First-principles data

Crystal & Space group & System & Theory & Remark & Calculated minimum direct band gap [eV] & measured \\
\hline
zinc-blende SiGe & F-43m & - & PBEsol & - & 1.643 & - \\
Nb2SnO6 & P-3m1 & - & PBEsol & - & 1.246 & - \\
GaInSSe & - & atomically thin sheet, in-plane εxx = εyy = -0.5% & PBE0@PBE & - & 3.368 & - \\
trigonal Al2GaAs2Sb & P3m1, No. 156 & - & LDA & doubtful: the gap is so narrow that the bands may be crossed or inverted & 0.076 & - \\
CdZn2Te3 & I-4m2 & +4.5% shear strain between [001] and [110] & HSEsol & - & 1.759 & - \\
hexagonal WN2 & P-6m2, No. 187 & +1% [1-100] uniaxial strain & HSE06 & - & 2.048 & - \\
cubic MgCsF3 & Pm-3m, No. 221 & -1.5% [111] uniaxial strain & WC & - & 6.883 & - \\
monoclinic VNb2TaO10 & Pm, No. 6 & - & HSE06 & - & 3.190 & - \\
trigonal HfSSe & P3m1, No. 156 & - & GW (G₀W₀@PBE) & - & 2.392 & - \\
2H-CuAlO2 & P63/mmc & - & PBE & - & 2.543 & - \\
cuprite Cu2O & - & -0.75% equibiaxial strain in (001) & PBE0 & - & 2.858 & unstrained Cu2O (cuprite, Pn-3m): band gap = 2.0 eV \\
KCuTiN2 & P-4m2 & +1% biaxial strain in the (001) plane & TPSS & - & 1.318 & - \\
YTaO4 & Cmmm & at 7.5 GPa & PBE0 & - & 5.031 & YTaO4 (C2/c) at ambient pressure: optical gap = 5.0 eV (single crystal, absorption edge from Tauc plots of polarized transmittance) \\
ScTaO4 & Cmmm & +1.6% biaxial strain in the (001) plane, other dimensions held & LDA & - & 2.382 & - \\
kalsilite (KAlSiO4) & P63 & -3% biaxial strain in the (11-20) plane, other dimensions held & PBEsol & - & 4.724 & - \\
tetragonal SnCsClI2 & P4/mmm, No. 123 & pressurized to 1 GPa & PBE & - & 0.225 & - \\
rhombohedral InScN2 & R-3m, No. 166 & -1% equibiaxial strain in (0001) & LDA & - & 2.354 & - \\
Cd2V2O7 & C2/m & -3.6% biaxial strain in the (001) plane & revPBE & - & 2.509 & - \\
trigonal Ag2NaBr2I & P3m1, No. 156 & +2% equibiaxial strain in (11-20) & PBE & - & 1.518 & - \\
rhombohedral BaTiO3 & R3m & - & GW (G₀W₀@PBE) & - & 4.653 & BaTiO3 (P4mm): smallest direct gap = 3.05 eV (298 K, optical absorption) \\
cubic Zn3Na2Te4 & P-43m, No. 215 & (111) in-plane biaxial strain of +1%, no out-of-plane cell relaxation & HSE06@PBE & - & 1.790 & - \\
tetragonal Al2Sc3N5 & I4/mmm, No. 139 & - & PBEsol & - & 0.184 & - \\
trigonal AlScYN3 & P3m1, No. 156 & (0001) in-plane biaxial strain of +1.5%, no out-of-plane cell relaxation & GW (G₀W₀@PBE) & - & 2.393 & - \\
trigonal BAlAsBi & P3m1, No. 156 & - & r2SCAN+rVV10 & - & 0.189 & - \\
orthorhombic Ti2CaSrO6 & Cmmm, No. 65 & +2% equibiaxial strain in (001) & HSE03 & - & 3.302 & - \\
TiSiC2 & P63mc & - & HSEsol & - & 1.678 & - \\
cubic AlAgK2Cl6 & Fm-3m, No. 225 & +0.8% equibiaxial strain in (001) & GLLB-SC & - & 4.353 & - \\
rhombohedral Al2YLuO6 & R32, No. 155 & +0.5% equibiaxial strain in (10-10) & PBEsol & doubtful: the cells may differ in a second way, such as a distortion that only some of them made, so their differences needn't come from the stated change & 5.070 & - \\
cubic Cd3ZnLi4As4 & P-43m, No. 215 & pressurized to 6 GPa & HSE06 & - & 1.216 & - \\
Sn2Ge2SeS2Te & Pm & -0.8% uniaxial strain along [001] & PBE0@PBE & doubtful: the k-points may have missed a band edge, or a crossing of bands & 1.581 & - \\
cubic Si5Ge3 & P-43m, No. 215 & +2.4% equibiaxial strain in (111) & GW (G₀W₀@PBE) & - & 0.767 & - \\
trigonal Mo2Se3Te & P3m1, No. 156 & -1.5% [0001] uniaxial strain & HSE06@PBE & - & 1.665 & Mo2Se3Te (alloy, P63/mmc): optical gap = 1.42 eV (1 layer, photoluminescence peak) \\